Computed values

Q: What does PBE+D3, under hydrostatic pressure give for FeOCl (space group Pmmn) (remark: D3 may have made this false)?
A: The B0 is 23 GPa.
Experiment gives it a bulk modulus of 45 GPa (FeOCl type, 6 K, XRD equation of state).

Task: estimate the r2SCAN+rVV10 result for Ge3 Lu5 (space group P63/mcm).
Answer: cohesive energy E_coh 5.29 eV atom⁻¹

Q: What does HSE06+D3 give for T′-Nd2CuO4 (space group I4/mmm)?
A: The lattice parameter a is 3.919 Å and the c-axis length is 12.067 Å.
As measured, it has a = 3.94, c = 12.15 Å (tetragonal).

Q: What does MS2 give for C1 Mg1 Ni3 (space group Pm-3m)?
A: The magnetization M is 0.08 μB per atom.

Task: estimate the r²SCAN result for rock-salt zirconium nitride (space group Fm-3m).
Answer: ΔEf -1.94 eV atom⁻¹
Measurements on ZrN (Fm-3m) find a formation enthalpy of -368.4 kJ/mol (B1).

Q: What does HSE06 give for tetragonal CsPb2Br5?
A: The lattice parameter a is 8.556 Å and the c-axis length is 15.998 Å.
Measurements on it find a = 8.476, c = 15.197 Å (powder XRD).

Q: What does revTPSS give for orthorhombic cesium lead bromide?
A: The elastic stiffness constant C33 is 19.3 GPa, the elastic stiffness constant C44 is 5.1 GPa and the elastic stiffness constant C66 is 6.0 GPa.

Q: What does AFQMC give for cubic barium titanate (space group Pm-3m) (at the r2SCAN geometry)?
A: The cohesive energy E_coh is 6.33 eV atom⁻¹.